Simulation summary

Zr2MoAu (space group Fm-3m), on the lattice of Ti2MoAu by r²SCAN -> λ 0.427, mean free path of electrons at 300 K 6.052 nm
MoNb2Ta (space group No. 71) by r²SCAN -> λ 0.689, mean free path of electrons at 300 K 5.831 nm
CV3 (space group No. 63) by r²SCAN -> λ 0.309, mean free path of electrons at 300 K 6.490 nm
delafossite PdCoO2 (space group R-3m), +3.6% shear strain between [11-20] and [0001] by r²SCAN -> λ 0.061, mean free path of electrons at 300 K 48.62 nm
Al3CoCuNi (space group No. 156), -0.8% biaxial strain in the (11-20) plane by PBEsol -> λ 0.205, mean free path of electrons at 300 K 17.79 nm
Mg6SnZr (space group No. 38) by PBEsol -> λ 0.401, mean free path of electrons at 300 K 7.810 nm
WZn (space group No. 11) by r²SCAN -> λ 0.243, mean free path of electrons at 300 K 12.05 nm
VNb2CN2 (space group Amm2), on the lattice of TaNb2CN2 by PBEsol -> λ 0.332, mean free path of electrons at 300 K 4.422 nm
MnP-type PW (space group No. 62), -1% uniaxial strain along [100] by PBEsol -> λ 0.441, mean free path of electrons at 300 K 4.774 nm [observed: unstrained PW (Pnma): electron–phonon coupling constant 0.453 (single crystal, by McMillan's formula, McMillan formula)]
Ge4MoW (space group No. 12) by r²SCAN -> λ 0.129, mean free path of electrons at 300 K 19.59 nm
GaLa2Sn (space group No. 38) by r²SCAN -> λ 0.486, mean free path of electrons at 300 K 2.450 nm
FeB-type TiSi (space group Pnma), -1% biaxial strain in the (001) plane by r²SCAN -> λ 0.117, mean free path of electrons at 300 K 16.33 nm
AlInNiPd (space group No. 216) by r²SCAN (remark: doubtful: two programs disagree under PBEsol) -> λ 0.555
AuLi2Zn (space group No. 216) by r²SCAN -> λ 0.485, mean free path of electrons at 300 K 9.903 nm
NaTl-type AlLi, +0.75% biaxial strain in the (110) plane by r²SCAN -> λ 0.230, mean free path of electrons at 300 K 13.94 nm
Al5Cu3 (space group No. 42) by PBEsol -> λ 0.359, mean free path of electrons at 300 K 13.45 nm
FeB-type HfSi (space group Pnma) by PBEsol -> λ 0.141, mean free path of electrons at 300 K 17.95 nm
Al4NiRhRu2 (space group No. 25), -1% uniaxial strain along [100] by PBEsol -> λ 0.097, mean free path of electrons at 300 K 34.61 nm
Y2Si3 (space group Fdd2), on the lattice of Sc2Si3 by PBEsol -> λ 0.207, mean free path of electrons at 300 K 10.50 nm
Au by r²SCAN -> λ 0.210, mean free path of electrons at 300 K 30.73 nm [observed: electron–phonon coupling constant 0.13 (femtosecond pump-probe reflectivity)]
CN2V3 (space group No. 46) by r²SCAN -> λ 0.306, mean free path of electrons at 300 K 7.420 nm
Cu3Ni (space group No. 47) by r²SCAN -> λ 0.094, mean free path of electrons at 300 K 31.81 nm
WRuRhPt (space group Pmmm) by r²SCAN -> λ 0.601, mean free path of electrons at 300 K 4.471 nm
C2V2Zr (space group No. 71), on the lattice of ZrTa2C2 by PBEsol -> λ 0.247, mean free path of electrons at 300 K 7.180 nm